DFT results

Formula & Space group & Case & Theory & Remark & Result & observed \\
\hline
Au3Cu5 & Cmmm & at 12 GPa & DFT-r2SCAN & - & electronic DOS in a window of about ±0.2 eV centered on the Fermi energy 0.267 states/eV per atom & - \\
chalcopyrite InCuS$_{2}$ & I-42d & - & vdW-DF2 & - & volume per atom 23.8 Å3/atom & volume 21.04 Å³/atom (diffraction) \\
BiZnAg & C2/m & - & r²SCAN+SOC & - & electronic DOS in a window of about ±0.2 eV centered on the Fermi energy 0.279 states/eV per atom & - \\
C$_{2}$H$_{3}$AgClN & P2$_{1}$/m & under an applied pressure of 6 GPa & HSE06+D3(BJ) & without LO-TO splitting & maximum zone-center phonon frequency (no LO-TO splitting) 3181 1/cm & - \\
ordered Mg$_{0.5}$Cd$_{0.25}$Zn$_{0.25}$Te$_{0.5}$Se$_{0.5}$ & Pmm2 & - & DFT (LDA) & - & heat of formation -0.70 eV atom⁻¹ & - \\
ordered GaP$_{0.5}$As$_{0.25}$Sb$_{0.25}$ & I-42m & - & r²SCAN+rVV10 & - & heat of formation -0.37 eV atom⁻¹ & - \\
Co$_{5}$Mg & P-62m & - & DFT-PBEsol & - & heat of formation 0.14 eV atom⁻¹ & - \\
Be3ZnO4 & I-42m & - & DD-RSH-CAM & - & computed band gap E$_{g}$ 8.23 eV & - \\
Si2SnGe & Cc & +2% uniaxial strain along [001] & DFT-HSE06 & - & volume per atom 24.2 Å3/atom & - \\
Cu$_{2}$Pt$_{2}$AsPS$_{4}$ & Cm & under an applied pressure of 4 GPa & DFT-r2SCAN & - & volume per atom 16.5 Å3/atom & - \\
CuAuCo & P3m1 & +2% biaxial strain parallel to (11-20) & DFT-r2SCAN & - & lowest ω$_{opt}$(Γ) (< 0 if imaginary) 52.10 1/cm & - \\
Mo$_{3}$Ta$_{4}$ & R-3m & - & r²SCAN+D3(BJ)+SOC & - & computed band gap E$_{g}$ 0.00 eV & - \\
SnSe$_{2}$O$_{6}$ & P2$_{1}$/c & - & HSE06+BSE & - & electron–hole binding energy of the lowest direct excitonic state 0.992 eV; energy of the lowest optically active exciton 4.353 eV; real part of the complex refractive index at 589 nm with excitonic effects 1.942 & - \\
MnVTaTi$_{2}$ & Fmm2 & - & BLYP & - & electronic DOS in a window of about ±0.4 eV centered on the Fermi energy 1.518 states/eV per atom; highest spin magnetic moment among all atomic sites 0.000 μB & - \\
AgRbBr$_{2}$ & R-3m & - & DFT-r2SCAN & - & cell length a 4.439 Å; c 21.99 Å; crystallographic density D$_{x}$ 4.688 g/cm³; ⟨d$_{NN}$⟩ 3.060 Å & - \\
SnCdPbMgTe$_{4}$ & P2/m & - & DFT-r2SCAN & - & volume per atom 30.5 Å3/atom & - \\
AlAgSiS$_{4}$ & I-4 & - & DFT-PBEsol & - & volume per atom 20.6 Å3/atom & - \\
FeCo3Ni2 & P2/m & - & mTASK & - & electronic DOS in a window of about ±0.2 eV centered on the Fermi energy 0.743 states/eV per atom; spin polarization around the Fermi energy -69.92 %; highest spin magnetic moment among all atomic sites 2.888 μB & - \\
Hf2AgCu & P4mm & - & DFT-HSE06 & - & bulk modulus B$_{0}$ 122 GPa & - \\
ordered AlP$_{0.8}$As$_{0.2}$ & R3m & - & DFT-PBEsol & doubtful & κ$_{L}$,c(300 K) 25.21 W/m-K & - \\
KF & Fm-3m & +1.6% biaxial strain parallel to (111) & SCAN & - & strain energy 1.208 meV atom⁻¹; mean in-plane stress (negative in compression) 0.792 GPa & - \\
CdCN$_{2}$ & I-42d & - & DFT-HSE06 & - & computed band gap E$_{g}$ 3.81 eV & - \\
TlLaO$_{3}$ & P6$_{3}$/mmc & - & DFT-HSE06 & - & bulk modulus B$_{0}$ 130 GPa & - \\
BaCo2C2 & I4/mmm & - & RPA@r²SCAN & - & heat of formation 0.04 eV atom⁻¹ & - \\
SnMg$_{4}$S$_{4}$Te & R3m & - & AM05 & - & heat of formation -1.09 eV atom⁻¹ & - \\
RuLiF$_{6}$ & R-3 & - & SevenNet-l3i5 (machine-learned potential) & without LO-TO splitting & maximum zone-center phonon frequency (no LO-TO splitting) 633 1/cm & - \\
PtIrFeV & Pmmm & - & MACE-MPA-0 (machine-learned potential) & - & volume per atom 13.7 Å3/atom & - \\
Ta$_{2}$Pb$_{3}$O$_{8}$ & R-3m & - & MACE-MPA-0 (machine-learned potential) & - & lowest ω$_{opt}$(Γ) (< 0 if imaginary) -83.28 1/cm & - \\
zinc-blende BeO & - & under an applied pressure of 2 GPa & DFT-r2SCAN & - & computed band gap E$_{g}$ 7.79 eV & BeO (P63mc) at ambient pressure: band gap 10.4 eV \\
ordered Y$_{3}$Zn$_{2}$Al$_{0.5}$Ga$_{0.5}$ & C2/m & - & vdW-DF-cx & - & computed band gap E$_{g}$ 0.00 eV & - \\
AgCsSeF$_{6}$ & P312 & - & DFT-PBEsol & doubtful & electron band mass 1.52 m_0 & - \\
Rh$_{2}$LuCa & Cmmm & - & PBEsol+DMFT & - & computed band gap E$_{g}$ 0.00 eV & - \\